How well do first-principles methods describe orthorhombic As?

Highest zone-center phonon (calculated without LO-TO splitting)
- calculated, PBE+D3(BJ): 251.6 cm⁻¹
- calculated, vdW-DF-cx: 247 cm⁻¹
- calculated, r2SCAN+rVV10: 269 cm⁻¹
- calculated, LDA: 250.4 cm⁻¹
- expt.: 258 cm⁻¹ (orthorhombic, black phosphorus type, Raman spectroscopy)
- expt.: 257.9 cm⁻¹ (orthorhombic black-phosphorus type, polarised Raman spectroscopy)

Density
- calculated, PBE: 5.01 g/cm³
- calculated, r²SCAN: 5.05 g/cm³
- calculated, r2SCAN+rVV10: 5.28 g/cm³
- calculated, PBE+D3(BJ): 5.726 g/cm³
- calculated, r2SCAN+D4: 5.25 g/cm³
- calculated, r2SCAN+D3(BJ): 5.331 g/cm³
- expt.: 5.577 g/cm³ (arsenolamprite (orthorhombic, black phosphorus type), calculated from X-ray cell, natural mineral)

Volume
- calculated, PBEsol+D3(BJ): 20.15 Å³/atom
- calculated, r2SCAN+D3(BJ): 23.34 Å³/atom
- calculated, optB86b-vdW: 22.95 Å³/atom
- calculated, PBE+D3(BJ): 21.73 Å³/atom
- calculated, rVV10: 24.69 Å³/atom
- calculated, r²SCAN: 24.66 Å³/atom
- calculated, r2SCAN+D4: 23.68 Å³/atom
- calculated, PBE: 24.84 Å³/atom
- calculated, PBE+D3: 23.43 Å³/atom
- calculated, vdW-DF-cx: 23.44 Å³/atom
- calculated, rev-vdW-DF2: 22.93 Å³/atom
- calculated, r2SCAN+rVV10: 23.54 Å³/atom
- calculated, LDA: 21.16 Å³/atom
- calculated, optB88-vdW: 24.95 Å³/atom
- expt.: 22.43 Å³/atom (diffraction)
- expt.: 22.13 Å³/atom (diffraction)

Band gap
- calculated, HSE06+D3(BJ): 0.30 eV
- calculated, r²SCAN: 0.00 eV
- calculated, rVV10: 0.00 eV
- calculated, LDA: 0.00 eV
- calculated, r2SCAN+rVV10: 0.00 eV
- calculated, LAK: 0.00 eV
- calculated, PBE: 0.00 eV
- calculated, optB86b-vdW: 0.00 eV
- calculated, PBEsol: 0.00 eV
- calculated, LDA (VWN): 0.00 eV
- calculated, RPBE: 0.00 eV
- calculated, rSCAN: 0.00 eV
- calculated, HSE06: 0.00 eV
- calculated, PBE+D3: 0.00 eV
- expt.: 0.3 eV (orthorhombic, approximate, electrical gap, conductivity vs temperature)
- expt.: 0.29 eV (quoted from a scanning tunnelling study)